Simulation summary

Compound; Symmetry; System; expt.; Method; Remark; Result
GaCu4Zr; F-43m; -; -; PET-OMat-S (machine-learned potential); -; atomic volume 14.1 Å3/atom
BaSr5ZrO8; Immm; -; -; PBEsol; -; theoretical band-gap energy 3.27 eV
Sc2S2Se; Immm; +4.5% shear strain between [001] and [100]; -; HSE06; -; "average nearest-neighbor distance 2.559 Å; shortest Se–X distance (X in the first shell) 2.645 Å; first-shell Se bond distance (max.) 2.754 Å"
ZnCoBa2N; P4/mmm; -; -; r²SCAN+rVV10; -; heat of formation -0.32 eV per atom
ordered FeSn0.5Si0.5; P4/mmm; lattice fixed to that of Fe2GaSi; -; PBEsol+DMFT; -; "max. long-lived d moment (PM state) 0.127 μB; largest equal-time local magnetic moment of any d shell 1.554 μB; quasiparticle mass enhancement factor m*/mb 1.276"
Cd4PbS5; I4/mmm; -; -; PET-MAD-S 1.6 (machine-learned potential); -; bulk modulus B 70 GPa
Pt2TiS5Se; Cm; +1.5% uniaxial deformation along [100]; -; HSE06+D3(BJ); -; theoretical band-gap energy 1.36 eV
In6TaVO8; Pmm2; -; -; PBEsol; -; atomic volume 18.6 Å3/atom
MgFe2MnN; P4/mmm; under biaxial strain of +2% in the (001) plane, other dimensions fixed; -; HSE06; -; theoretical band-gap energy 0.00 eV
Nb6HfC2N5; Imm2; -; -; HSE06; -; density of states N(E) averaged over approximately EF ± 0.4 eV 0.339 states/eV per atom
Zr2TaC2; P63/mmc; -; -; PET-OMat-S (machine-learned potential); -; heat of formation -0.67 eV per atom
GaHf4S8; F-43m; -; -; MS0; -; heat of formation -1.44 eV per atom
magnesium hydride; Fm-3m; -; MgH2 (P42/mnm): volume = 10.27 Å³/atom (diffraction); GAM; -; atomic volume 9.2 Å3/atom
Xe; Fm-3m; at 4 GPa; -; LDA; -; average electron effective mass 0.41 m0
ε-indium monoselenide; -; +3.6% uniaxial deformation along [11-20]; unstrained InSe (P-6m2): band gap = 1.31 eV (4 K, near-band-edge photoluminescence peak); SCAN; -; theoretical smallest valence-to-conduction band gap at the same k-point 0.472 eV
TiNi2Pt; P4/mmm; -; -; N12; doubtful: the average over energy may be far from the value at the Fermi level itself, and can even change the other way; density of states N(E) averaged over approximately EF ± 0.2 eV 0.480 states/eV per atom